crystal, symmetry, case, experiment, functional, result
Al2 Hf1, "Fd-3m, no. 227", -, -, r²SCAN, cell volume per atom 17.1 A^3/atom
Ni1 S3 Y4, "R-3m, no. 166", -, -, r²SCAN, cell volume per atom 21.5 A^3/atom
As3 Rb1 Sn3, "Pnma, no. 62", "temperature: 900, bands: hse06, carriers: holes, doping: 19", -, r2SCAN's bands fitted to HSE06's (with spin-orbit coupling), bandgap of the input band structure (HSE06 with SOC) 0.97 eV
Heusler Co2VSn, -, -, volume 13.46 Å³/atom (diffraction), r²SCAN, cell volume per atom 13.3 A^3/atom
Ge1 In1 Te3, "P-31m, no. 162", -, -, r²SCAN, bulk modulus B0 19 GPa
F4 O2 Os1 Rb2, "C2/m, no. 12", -, -, rev-vdW-DF2, cell volume per atom 16.5 A^3/atom
barium metatantalate, "P-31m, no. 162", -, -, r²SCAN, cell volume per atom 15.7 A^3/atom
Hg2 Mg1 Se3, "Imm2, no. 44", start: r²SCAN, -, G0W0@r2SCAN, smallest direct quasiparticle gap from G0W0 on top of r2SCAN 1.09 eV; smallest vertical gap minus band gap by single-shot GW on r2SCAN orbitals 0.00 eV
copper iron tin selenide, "I-42m, no. 121", -, -, r²SCAN, cell volume per atom 23.0 A^3/atom
Sc4O, I41/amd, -, -, r2SCAN+rVV10, energy width of the hyperbolic regime 0.00 eV; chroma in the L*a*b* color space 6; CIELAB L* 75; a* (redness/greenness) 1; b* 6; plasma energy (minimum over polarisation directions) 1.62 eV
S1 Se1 Sn2, "P21/m, no. 11", temperature: 300, -, r2SCAN+rVV10, "lattice thermal conductivity along the most conductive direction at room temperature (BTE, r2SCAN) 2.99 W m-1 K-1; r2SCAN-BTE orientationally averaged lattice thermal conductivity at room temperature in the isotopically pure limit 1.77 W m-1 K-1; Γ_4ph/Γ_total of heat-carrying phonons at room temperature (r2SCAN, BTE) 13.0 %; phonon mean-free-path at a normalised accumulated thermal conductivity of 0.5 at room temperature (Peierls–Boltzmann equation, r²SCAN) 11.2 nm; κ_lat along the a axis at room temperature from the phonon Boltzmann equation in r2SCAN 1.31 W m-1 K-1; b-axis lattice thermal conductivity at room temperature from the Boltzmann transport equation with r2SCAN 2.99 W m-1 K-1"
Ag2 Ge1 Mg1 Te4, "I-42m, no. 121", -, -, HSE06 with spin-orbit coupling, "Eg,dir − Eg (HSE06+SOC) 0.00 eV; spin–orbit lowering of the HSE06 gap Eg 0.23 eV"
CaFeSi2O6, C2/c, -, -, "r2SCAN+U, with HSE06's ε∞", highest phonon frequency at Γ with the non-analytical term correction 1133 cm⁻¹
Al3 Ba3 N5, "P-1, no. 2", -, -, "r2SCAN, of the electrons alone, at long wavelengths", birefringence δ 0.179; refraction index 2.383
Ba1 O4 Sr3, "Cmmm, no. 65", "temperature: 300, mass of: Ba, mass: 87.6", -, "Boltzmann equation in r2SCAN, with Ba's mass set to 87.6", "Tr(κph)/3 at room temperature from the phonon Boltzmann equation at the r2SCAN level, with one atomic species assigned a different mass 4.79 W m-1 K-1; lattice thermal conductivity along the most conductive direction at room temperature (BTE, r2SCAN, atomic mass of one element changed) 5.01 W m-1 K-1; minimum over directions of the lattice thermal conductivity κl at room temperature from r2SCAN Boltzmann transport with mass substitution on one element 4.52 W m-1 K-1; r2SCAN-BTE phonon thermal conductivity anisotropy factor (highest/lowest direction) at room temperature after changing the atomic mass of one element 1.11; κ_lat (avg., isotopically pure, 300 K, r2SCAN-BTE, mass of one element modified) 4.80 W m-1 K-1; mean phonon Γ/ω at room temperature (r2SCAN BTE, atomic mass of one species altered) 4.40 %"
Ag1 Ba1 Ge1, "P63/mmc, no. 194", spin-orbit: if heavy, -, anisotropic Eliashberg theory in r2SCAN, "anisotropic Eliashberg Tc with the r2SCAN functional (incl. SOC correction, if any) 1.2 K"
Mg1 O3 Sb1, "R3, no. 146", -, -, "AMSET without the carriers' screening of phonons (r2SCAN's bands fitted to HSE06's, with spin-orbit coupling)", relative contribution of polar optical phonons to electron scattering in the pure crystal at 900 K 98 %; AMSET peak σS² along the most favourable axis divided by σS² along the least favourable axis at equal n-type doping and 900 K 2.5; maximum n-type power factor along the best axis at 900 K (AMSET) 3.0 μW/(cm K²); AMSET n-type conductivity at 900 K for n = 10¹⁹ cm⁻³ 4 S/cm; AMSET-calculated mobility at 900 K for an electron concentration of 10¹⁹ cm⁻³ 2 cm²/(V s)
Hg5Te4S, R3m, -, -, r²SCAN, ρ_calc 7.67 g cm⁻³; energy relative to competing phases 32 meV atom⁻¹; cohesive energy of the solid 1.61 eV per atom; Fermi-level density of states 0.02 per eV per atom
Ag2CdSiTe4, I-42m, -, -, "r2SCAN+rVV10 with independent particles and HSE06's gap, at long wavelengths", independent-particle birefringence Δn in the long-wavelength limit 0.065; n(0) (IPA) 2.96
In1 Lu1 O3, "P63cm, no. 185", -, -, r²SCAN, "lattice thermal conductivity along the most conductive direction at room temperature (BTE, r2SCAN) 10.66 W m-1 K-1"
KSbS2, P21/c, -, -, r2SCAN+rVV10, net magnetization 0.00 μB per atom
(10-1) K2 S3 Th1 surface, "C2/m, no. 12", -, -, r2SCAN+rVV10, valence band maximum below the vacuum level 5.01 eV
Be2 Ge1 P4 Sn1, "I-4, no. 82", -, -, HSE06, theoretical min. direct gap 1.83 eV; bandgap calculated with spin–orbit coupling (SOC) 1.58 eV; ρ_calc 3.73 g cm⁻³; energy relative to competing phases 18 meV atom⁻¹
Mg3HgSe4, P-43m, -, -, DD-RSH-CAM with spin-orbit coupling, theoretical DD-RSH-CAM minimum direct gap minus fundamental gap 0.00 eV
Ba1 Cu2 O8 V2, "I-42d, no. 122", -, -, r2SCAN+U, highest Γ-point phonon frequency without LO–TO splitting 931 cm⁻¹; strongest IR peak intensity normalized to the sum of all IR intensities 29 %; IIR of the most intense line 3121 km/mol per formula unit; summed intensity of all IR-active modes per unit volume 63.78 km/mol per Å³; position of the strongest IR band 773 cm⁻¹
defect chalcopyrite HgIn2Te4, -, -, "HgIn2Te4 (defect stannite, I-42m): static permittivity 9.64 (single crystal, along c, 300 K, infrared reflectivity)", r²SCAN, static relative permittivity 13.9
Sc6Se2S, P21/c, -, -, r²SCAN, cell volume per atom 20.9 A^3/atom
H3 O3 Y1, "P63/m, no. 176", temperature: 300, -, "Boltzmann equation in PET-MAD, on a structure that the potential relaxed and DFT didn't", "mean relative phonon linewidth at room temperature (BTE, machine-learning potential) 69.20 %"
Cd1 Cl6 Rb4, "R-3c, no. 167", -, -, r2SCAN's bands fitted to HSE06's (with spin-orbit coupling), bandgap of the input band structure (HSE06 with SOC) 5.38 eV
MnPt7, P4/mmm, -, -, r²SCAN, ΔEf -0.26 eV per atom
In3 Te2, "R-3m, no. 166", -, -, r²SCAN, current spin polarization P (majority minus minority) 0.00 %; smallest principal plasma frequency 0.70 eV; largest principal value of the plasma frequency tensor 2.56 eV; resistivity × mean free path (ρλ) 55.7 10⁻¹⁶ Ω m²; ρλ along the best axis 38.8 10⁻¹⁶ Ω m²; product of bulk resistivity and mean free path along the least favourable axis 435.5 10⁻¹⁶ Ω m²
B4 Dy1 Ir6, "P6/mmm, no. 191", -, -, "r2SCAN, Reuss's bound at 300 K", Reuss bulk modulus KR at room temperature (r2SCAN) 243.1 GPa